Computed values

cubic sodium chlorostannate (Na2SnCl6) [#225]
functional: optB88-vdW
remark: doubtful
hole mass (harmonic mean over directions): 1.361 m_e

rhombohedral Zr3La4O12 [#148], -1.6% (10-10) biaxial strain
functional: DFT (PBE)
energy relative to the unstrained cell: 5.452 meV/atom
mean in-plane stress, positive in tension: -3.737 GPa

rhombohedral zinc silicon nitride (ZnSiN2) [#160]
functional: PBEsol+D3
volume: 10 Å³/atom

CoCu3 [P4/mmm]
functional: DFT (PBEsol)
magnetic moment: 0.4 μB/atom

trigonal AlGaN2 [#156], -0.8% (0001) biaxial strain
functional: GW (G₀W₀@LDA)
calculated band gap: 4.2 eV

rhombohedral AlY3N4 [#166]
functional: DFT-LDA
calculated smallest direct gap: 0.987 eV

tetragonal Cd4MgS5 [#119]
functional: DFT (PBEsol)
hole mass (harmonic mean over directions): 0.371 m_e

β1-trinickel silicide
functional: SevenNet-0 (machine-learned potential)
volume: 11 Å³/atom

orthorhombic Zn4Mn3Ta [#65]
functional: AM05
density of states within about 0.2 eV of the Fermi level: 0.666 states/eV per atom
spin polarisation near the Fermi level: -17.85 %
largest spin moment on one atom: 2.963 μB

CsCl-type PdMg
functional: DFT (PBEsol)
density of states within about 0.2 eV of the Fermi level: 0.451 states/eV per atom

orthorhombic Sn3Ge3Si4 [#44], +1.5% uniaxial strain parallel to [010]
functional: DFT-LDA
volume: 24 Å³/atom

Ti2W5 [Fmmm], -1% uniaxial strain along [100]
functional: DFT (PBEsol)
density of states within about 0.2 eV of the Fermi level: 0.836 states/eV per atom
energy relative to the unstrained cell: 1.533 meV/atom
uniaxial stress, positive in tension: -3.116 GPa

monoclinic Mo4S5Se3 [#6], Pm ordered phase, 35% dissimilar pairs
functional: r²SCAN+rVV10
remark: doubtful: it includes the strain energy of another functional's geometry
formation energy: -0.9 eV/atom

orthorhombic SiGe [#45], +2.4% (001) biaxial strain
functional: DFT (PBEsol)
volume: 20 Å³/atom

palladium (Pd), uniaxial ε_[111] = +1%, ε_⊥ = 0
functional: MEAM (force field)
energy relative to the unstrained cell: 1.287 meV/atom
uniaxial stress, positive in tension: 2.757 GPa

trigonal NbSiC2 [#156]
functional: DFT (PBEsol)
volume: 12 Å³/atom

ice VIII (dihydrogen monoxide)
functional: r²SCAN+D4
calculated smallest direct gap: 6.276 eV
measured: H2O (ice, P63/mmc): optical gap 7.4 eV (ultraviolet absorption edge)

tetragonal Bi2LuO4Cl [#123]
functional: MACE-MPA-0 (machine-learned potential)
bulk modulus: 69 GPa

3R-molybdenum(IV) selenide, +0.5% (0001) biaxial strain
functional: DFT-LDA
calculated smallest direct gap: 1.434 eV
measured: unstrained MoSe2 (2H, P63/mmc): smallest direct gap 1.6 eV

rhombohedral B2NP [#160]
functional: DFT-LDA
volume: 9 Å³/atom

tetragonal CrCdF4 [#140]
functional: PET-OMat-S (machine-learned potential)
lowest optical phonon at the zone centre (negative if imaginary): 72.75 cm⁻¹

Cd2SeTe [P-4m2]
functional: BLYP
volume: 35 Å³/atom

orthorhombic Mn3CaBa2O9 [#35]
functional: PBE+U
formation energy: -2.4 eV/atom

WMo2ReS8 [P3m1]
functional: PBE+D3(BJ)
volume: 17 Å³/atom

CoPt3GeSi3 [Pm], +1% biaxial strain in the (010) plane
functional: vdW-DF-cx
volume: 15 Å³/atom

orthorhombic Zr2PbSrO6 [#25]
functional: r²SCAN+rVV10
remark: doubtful
electron effective mass: 1.16 m_e

ZrZnP [P-62m]
functional: SevenNet-l3i5 (machine-learned potential)
volume: 17 Å³/atom

orthorhombic ZnMgO2 [#31]
functional: WC
calculated band gap: 1.6 eV
measured: ZnMgO2 (alloy, P63mc): band gap 4.5 eV (film)

L12 Co3Ta, pressure: 1.5 GPa
functional: PET-MAD-S 1.6 (machine-learned potential)
volume: 12 Å³/atom
measured: Co3Ta (Pm-3m) at ambient pressure: volume 12.36 Å³/atom (diffraction)

trigonal GaInPSb [#156]
functional: DFT (PBE)
lattice constant a: 4.273 Å
lattice constant c: 7.168 Å
density: 4.941 g/cm³
mean distance to the nearest neighbour: 2.594 Å
shortest distance from Sb to its first shell of neighbours: 2.701 Å
longest distance from Sb to its first shell of neighbours: 2.766 Å

Al5P3As2 [I-4m2], -2.25% biaxial strain in the (110) plane, other dimensions held
functional: rSCAN
energy relative to the unstrained cell: 13.68 meV/atom
mean in-plane stress, positive in tension: -4.739 GPa

hexagonal AuAgBa2As2 [#187]
functional: DFT-LDA
remark: doubtful
density of states within about 0.2 eV of the Fermi level: 0.051 states/eV per atom